Computed values

With r2SCAN0, we obtain for Ba2Ge2NiO7 [P-42_1m] a largest spin moment on one atom of 1.769 μB.
With HSE06, we obtain for MoO6V2 [P-31m] ((0001) biaxial strain, ε = +1.2%) a largest spin moment on one atom of 1.643 μB.
With BEEF-vdW, we obtain for Ni3Rh2 [Immm] ((001) biaxial strain, ε = +1.5%) (remark: doubtful) a largest spin moment on one atom of 0.715 μB.
Calculations on LuNOV [P4/mmm] ((001) biaxial strain, ε = +1.5%) with HSE06 yield a largest spin moment on one atom of 2.517 μB, an energy relative to the unstrained cell of 7.689 meV/atom and a mean in-plane stress, positive in tension of 6.137 GPa.
With PBE, we obtain for ScMn6Sn4Ge2 [P6/mmm] a largest spin moment on one atom of 2.270 μB.
With PBEsol, we obtain for Rb2MoOCl5 [I4mm] (on the lattice of Cs2MoOCl5) a largest spin moment on one atom of 0.809 μB.
With LDA, we obtain for Br2CrF [Immm] (constrained to the CrFCl2 lattice) a largest spin moment on one atom of 2.683 μB, a magnetocrystalline anisotropy (positive for an easy axis) of 0.041 meV/atom, a magnetocrystalline anisotropy per volume (positive for an easy axis) of 0.347 MJ/m³ and an orbital moment of the most magnetic element of -0.008 μB.
With r2SCAN, we obtain for Cu2GdO8Y3 [Amm2] (+2% strain applied along the [010] axis) a largest spin moment on one atom of 6.912 μB, an energy relative to the unstrained cell of 5.583 meV/atom and a uniaxial stress, positive in tension of 7.189 GPa.
With HSE06, we obtain for CoF4Rb2 [I4/mmm] (+2% strain along [110], no Poisson relaxation) a largest spin moment on one atom of 2.788 μB.
Calculations on Sr2TiCrO6 [P1] with PBE+U yield a largest spin moment on one atom of 2.050 μB.
With r2SCAN, we obtain for Sr2NiTeO6 [I4/m] (remark: not the ground state) a largest spin moment on one atom of 1.696 μB.
Calculations on Cr3GaSe8Ti [R3m] (↑↑↓) with AM05 yield a largest spin moment on one atom of 2.757 μB and an energy relative to the parallel start of 39.74 meV per Cr atom.
With HSE06, we obtain for LiNdSe2 [R-3m] a largest spin moment on one atom of 2.991 μB.
Calculations on LaNOV [P4/mmm] with TPSS yield a largest spin moment on one atom of 2.351 μB.
With HSE06, we obtain for WMnSe4 [C2/m] a largest spin moment on one atom of 3.714 μB.
Calculations on 2H-cesium nickel fluoride (FM state) with PBEsol+U yield a largest spin moment on one atom of 1.734 μB. Experiment gives CsNiF3 (P63/mmc) an ordered moment of 2.26 μB (for Ni, neutron diffraction).